Y$_{4}$Ga$_{2}$O (space group I4/mmm, no. 139)
functional: HSE06 hybrid DFT
minimum optical phonon frequency ω$_{min}$ at the Γ point (imaginary modes negative): 53.48 cm^-1

CoNi$_{2}$ (space group I4/mmm, no. 139), (001) plane strained biaxially by -0.5%
functional: GGA-PBEsol
density of electronic states g(E) within roughly 0.2 eV on either side of the Fermi level: 0.975 states/eV per atom
average electron speed at the Fermi level: 3.449 10⁵ m/s
spin polarisation near the Fermi level: -68.49 %
largest atomic spin magnetic moment: 1.729 μ_B
strain-induced change in total energy: 0.498 meV/atom
mean in-plane stress (negative in compression): -1.718 GPa

Cd$_{2}$SeTe (space group P3m1, no. 156)
functional: HLE17
calculated band gap: 0.95 eV

LiTiZnGa (space group Pmmm, no. 47), using the MgTiZnGa cell parameters
functional: HSEsol
density of electronic states g(E) within roughly 0.2 eV on either side of the Fermi level: 0.362 states/eV per atom
average electron speed at the Fermi level: 5.478 10⁵ m/s

ScPt2Ga4 (space group R-3m)
functional: SevenNet-0 (machine-learned potential)
B$_{0}$: 116 GPa

Li$_{2}$AgCu$_{2}$ (space group I4/mmm, no. 139)
functional: vdW-DF-cx
density of electronic states g(E) within roughly 0.4 eV on either side of the Fermi level: 0.288 states/eV per atom

rhombohedral Bi (space group R-3m)
functional: HSE12s
density of electronic states g(E) within roughly 0.2 eV on either side of the Fermi level: 0.047 states/eV per atom

Pd$_{3}$Ge (space group Pm$\bar{3}$m, no. 221), using the Pd$_{3}$Sn cell parameters
functional: HSE06 hybrid DFT
density of electronic states g(E) within roughly 0.2 eV on either side of the Fermi level: 0.258 states/eV per atom
average electron speed at the Fermi level: 2.763 10⁵ m/s

ScTiO (space group P4/nmm, no. 129)
functional: GGA-PBEsol
cell volume per atom: 13.0 Å3/atom

Cd$_{2}$Zn$_{5}$S$_{5}$Te$_{2}$ (space group R3m, no. 160)
functional: r2SCAN meta-GGA
reciprocal of the direction-averaged inverse hole effective mass: 0.322 mₑ

cinnabar (HgS), (11$\bar{2}$0) plane strained biaxially by +1.6%
functional: r2SCAN+D3(BJ)
remark: without LO-TO splitting
highest Γ-point phonon frequency: 346 cm^-1
expt.: unstrained HgS (P3121): highest zone-centre phonon 342 cm⁻¹ (Raman and infrared spectroscopy)

TaAu2 (space group P21/m)
functional: r2SCAN+D3(BJ)-ATM
cell volume per atom: 17.2 Å3/atom